Computed values

Ni9H (P-3m1) / r2SCAN meta-GGA (remark: the magnetic order is undecided) / largest atomic moment 0.84 μB / magnetisation 0.72 T / size of the spin polarisation at Fermi level 72 % / lead of parallel spins over the best other order 1 meV per magnetic atom
ReOs6 (Pnma) / a learned potential, quasi-harmonic to first order, on a structure that the potential relaxed and DFT didn't / mean linear thermal expansion at 300 K by a learned potential 4.8 10⁻⁶/K / mean linear thermal expansion from 300 to 1000 K by a learned potential 5.0 10⁻⁶/K / mean Grüneisen parameter at 300 K by a learned potential 2.09 / thermal pressure coefficient at 300 K by a learned potential 5.85 MPa/K / thermal expansion along a at 300 K by a learned potential 3.9 10⁻⁶/K / thermal expansion along b at 300 K by a learned potential 6.6 10⁻⁶/K
Lu2Fe3Si (R-3m) / r2SCAN meta-GGA / density 9.72 g/cm³ / energy above competing phases 30 meV/atom / cohesive energy 4.88 eV/atom / states at Fermi level 0.52 per eV per atom
Eu2YTaO6 (R-3) / r2SCAN meta-GGA (remark: the magnetic order is undecided) / magnetic moment 0.00 μB/atom
Ra2AcAgCu2O7 (Pmmm) / r2SCAN meta-GGA / magnetic moment 0.00 μB/atom
chalcopyrite zinc tin phosphide / a fit to the RPA's screening (on r²SCAN's bands) / inverse range of the screening 1.22 Å⁻¹
TiSCl (I-4m2) / r2SCAN meta-GGA / density 3.05 g/cm³ / cohesive energy 4.71 eV/atom
rubidium hexafluorostannate (Fm-3m) / r²SCAN+U / magnetic moment 0.00 μB/atom
RbBeVS4 (I-4) / r2SCAN meta-GGA / magnetic moment 0.00 μB/atom
CsCdAuS2 (Cccm) / r²SCAN+rVV10 / formation energy -0.87 eV/atom
BaYFe2O5 (P4/mmm) / DFT (PBE) / volume 12.9 Å³/atom [experiment: volume 12.94 Å³/atom (diffraction)]
stannite-type Cu2CdSiTe4 / r²SCAN+rVV10 / density 5.86 g/cm³ / energy above competing phases 5 meV/atom / cohesive energy 3.26 eV/atom [experiment: density 5.86 g/cm³ (stannite, 300 K, X-ray)]
LuMn5Bi6 (P-3m1) / r2SCAN meta-GGA / density 9.30 g/cm³ / energy above competing phases 22 meV/atom / cohesive energy 3.02 eV/atom / states at Fermi level 0.32 per eV per atom
LiZrPtAl (F-43m) / r2SCAN meta-GGA / density 8.38 g/cm³ / cohesive energy 5.10 eV/atom
EuZn2Al2 (I4/mmm) / r2SCAN meta-GGA / magnetic moment 0.00 μB/atom
Rb2HfTeO6 (Fm-3m) / DD-r²SCANH with spin-orbit coupling / excess of the least direct gap over the band gap by DD-r2SCANH 0.05 eV
Co2Ni2PdZn5 (P4/mmm) / r2SCAN meta-GGA / density 9.02 g/cm³ / energy above competing phases 54 meV/atom / cohesive energy 3.22 eV/atom / states at Fermi level 0.33 per eV per atom
aluminium oxyfluoride (Pnma) / HSE06 hybrid DFT / computed least direct gap 6.05 eV / density 3.35 g/cm³ / energy above competing phases 261 meV/atom
RbHfCl3 (P63/mmc) / r2SCAN meta-GGA / computed band gap 0.00 eV
Cr3O8 (Pnnm), element: Li / r²SCAN+U / mean voltage of filling it with Li 4.90 V / capacity on filling it with Li 92 mAh/g
LiAlVF6 (P312) / r²SCAN+U / volume 10.1 Å³/atom
Na2Pd2In (C2/c), ISPIN = 1 / r2SCAN meta-GGA / density 5.60 g/cm³ / cohesive energy 2.82 eV/atom / states at Fermi level 0.34 per eV per atom
K4BeTe3O12 (R-3m) / r2SCAN meta-GGA / magnetic moment 0.00 μB/atom
NaBaGdTe3 (Cmcm) / DFT (PBE) / formation energy -1.39 eV/atom
CS3Cl4 (P-1) / r²SCAN+rVV10 / density 1.87 g/cm³ / energy above competing phases 188 meV/atom / cohesive energy 2.84 eV/atom
K2Ag4Cr3O12 (P1) / DFT (PBEsol) / magnetic moment 0.00 μB/atom
Li7Sc3Zr3S13 (P3m1) / r2SCAN meta-GGA / density 3.05 g/cm³ / energy above competing phases 49 meV/atom / cohesive energy 4.85 eV/atom / states at Fermi level 0.21 per eV per atom
LiBrF4 (P-1) / r2SCAN meta-GGA / bulk modulus 9 GPa
Fe2Pd4As (P-4m2) / r2SCAN meta-GGA / formation energy -0.13 eV/atom
SrEu(SO3)2 (Pm) / r²SCAN+U, with Eu²⁺ and U = 5 eV / position of the lowest empty 4f level by r2SCAN+U 12.3 eV / position of the highest filled 4f level by r2SCAN+U 1.5 eV
NaAuTe2 (P4/mbm) / HSEsol / volume 29.5 Å³/atom
Sm3O4I (Cmcm) / DFT (PBE) (remark: 4f levels left out) / computed least direct gap 4.28 eV